First-principles data

| compound | symmetry | functional | volume [Å³ per atom] | experiment |
|---|---|---|---|---|
| Sr7V4Te12O41 | P-1 | r²SCAN | 16.0 | - |
| AlFe2GaMn2W2 | P-4m2, no. 115 | r²SCAN | 13.2 | - |
| B2PRu5Ta2 | P4/mbm, no. 127 | r²SCAN | 12.4 | - |
| Au3Ca4 | R-3m, no. 166 | r²SCAN | 26.6 | - |
| Ag5Au4Zn4 | I4/m | r²SCAN | 16.3 | - |
| Al4CoIr2La | R-3m, no. 166 | r²SCAN | 16.9 | - |
| TlInBr3 | P21/c | r2SCAN+rVV10 | 34.9 | - |
| CuGeRh | P4/nmm, no. 129 | r²SCAN | 13.4 | - |
| Zr3FeRh2 | P4/mmm | r²SCAN | 17.3 | - |
| LaSe6Y5 | C2/m, no. 12 | r²SCAN | 24.6 | - |
| Bi2Rb3Te6Zr | C2/m, no. 12 | r2SCAN+rVV10 | 37.0 | - |
| Co3Cs2F12Pb | P-1, no. 2 | r2SCAN+U | 16.3 | - |
| MgRuZn | Imma, no. 74 | r²SCAN | 15.7 | - |
| AcHgRbSe3 | P2_1/m, no. 11 | r2SCAN+rVV10 | 31.4 | - |
| HfMg4Pt15 | P4/mmm, no. 123 | r²SCAN | 15.3 | - |
| CoMn4Ru3 | P4/mmm, no. 123 | r²SCAN | 13.0 | - |
| LaNiO6RaRu | I-4, no. 82 | r2SCAN+U | 12.9 | - |
| I2O6Zn | P2_1, no. 4 | r²SCAN | 14.9 | - |
| AgAl5LaNi | Imm2, no. 44 | r²SCAN | 18.2 | - |
| Ba2Mg3In4 | Cmce | r²SCAN | 29.7 | - |
| IrPdTi6 | Pm-3, no. 200 | r²SCAN | 15.9 | - |
| Nb2PdSn | P4/mmm, no. 123 | r²SCAN | 17.7 | - |
| La3Pd2Sn3 | Cmcm, no. 63 | r²SCAN | 26.6 | - |
| Y5Rh4Pd | P4/mmm | r²SCAN | 20.2 | - |
| CaGa6Te10 | C2, no. 5 | r2SCAN+rVV10 | 31.9 | - |
| GaSb | R-3m, no. 166 | r2SCAN+rVV10 | 28.7 | - |
| CuK2N6O12Sr | Fmmm, no. 69 | r2SCAN+U | 13.4 | volume = 13.56 Å³/atom (diffraction) |
| Li2MgTl | Fm-3m, no. 225 | r²SCAN | 18.8 | volume = 19.68 Å³/atom (diffraction) |
| Y5Zn4In | P4/mmm | r²SCAN | 23.4 | - |
| F3HgK | Pm-3m, no. 221 | r²SCAN | 18.4 | F3HgK (Cmmm): volume = 17.15 Å³/atom (diffraction) |
| AtCaH | P4/nmm, no. 129 | r2SCAN+rVV10 | 24.9 | - |
| Ag2SbY5 | I4/mcm, no. 140 | r²SCAN | 26.9 | - |